Simulation summary

Li2CdI4 (P-42m) by PET-OMat-S (machine-learned potential) → elastic stiffness c44 7.53 GPa, ν (Hill average) 0.299, longitudinal sound velocity v_l (polycrystalline) 2.086 km s⁻¹, isotropic aggregate V_S 1.117 km s⁻¹, Debye temperature from elastic constants 110.0 K
GaAl5N5P (R3) by DFT (r2SCAN) → mean atomic volume 12 Å³ per atom
Sr4S3O (C2/m) by DFT-PBEsol → directionally averaged hole effective mass (harmonic mean) 0.494 m_0, modulus of rigidity (Hill average) 25.83 GPa, VRH Young's modulus 66.97 GPa, ν (Hill average) 0.297, longitudinal sound velocity v_l (polycrystalline) 4.722 km s⁻¹
LaIBr2 (Cmc21), +2% [100] uniaxial strain, lateral dimensions fixed by CHGNet 0.3.0+D3(BJ) (machine-learned potential) (remark: doubtful: it relaxed to a cell whose proportions differ from the given one's by over 8%) → wavenumber of the lowest-lying optical phonon at the Brillouin zone centre (negative if imaginary) 30.68 1/cm
BeAuVO4 (I-4) by r2SCAN+D3(BJ) → E_f -1.9 eV/atom
In3Al3Sb2As4 (P3m1), external pressure of 4 GPa by PET-OMAD-S+D3(BJ) (machine-learned potential) → mean atomic volume 25 Å³ per atom
NbMo5PtIr (Pmm2) by DFT (r2SCAN) → near-Fermi-level density of states (DOS, window half-width ≈ 0.2 eV) 1.127 states/eV per atom
Ba2NaAuO4 (P4/mmm) by hybrid DFT (HSE06) → mean atomic volume 17 Å³ per atom
MgTa2Sn (P4/mmm), using the MgZr2Sn cell parameters by WC → near-Fermi-level density of states (DOS, window half-width ≈ 0.2 eV) 0.513 states/eV per atom, average Fermi velocity 4.192 10⁵ m/s
LuInN2 (I41/amd) by LAK (remark: doubtful: it includes the strain energy of another functional's geometry) → E_f -0.9 eV/atom
AgPd2Pt5 (Amm2) by EAM (force field) → modulus of rigidity (Hill average) 59.92 GPa, VRH Young's modulus 166.3 GPa, frequency of the highest optical mode at Γ in the computed cell 213.8 1/cm, ΔH_mix relative to Ag3Pt5 (Amm2) and Pd3Pt5 (Amm2) -1.319 meV/atom, ν (Hill average) 0.388, longitudinal sound velocity v_l (polycrystalline) 4.285 km s⁻¹
TiCuAl6 (P4/mmm) by HISS → computed E_gap 0.0 eV
NaBi2TaO6 (R3) by SevenNet-l3i5 (machine-learned potential) → E_f -1.9 eV/atom
TiSiC2 (R3m), (0001) biaxial strain, ε = +1% by rev-vdW-DF2 → computed lowest direct band-gap energy E_dir 1.133 eV
ordered Mg0.25Zn0.75S (P-43m), using the Zn3CdS4 cell parameters by hybrid DFT (HSE06) → computed E_gap 3.4 eV [observed: Mg0.25Zn0.75S (alloy, P63mc): band gap = 3.95 eV (film, 300 K, optical transmission)]
ZrSiC2 (P3m1), (0001) biaxial strain, ε = -2.4% by DFT (r2SCAN) → cell parameter a 3.297 angstrom, c lattice constant 5.530 angstrom, ρ_calc 4.571 g/cm³, average nearest-neighbor distance 1.946 angstrom, shortest Si nearest-neighbour distance 1.859 angstrom, longest Si–neighbour distance in the first coordination sphere 1.976 angstrom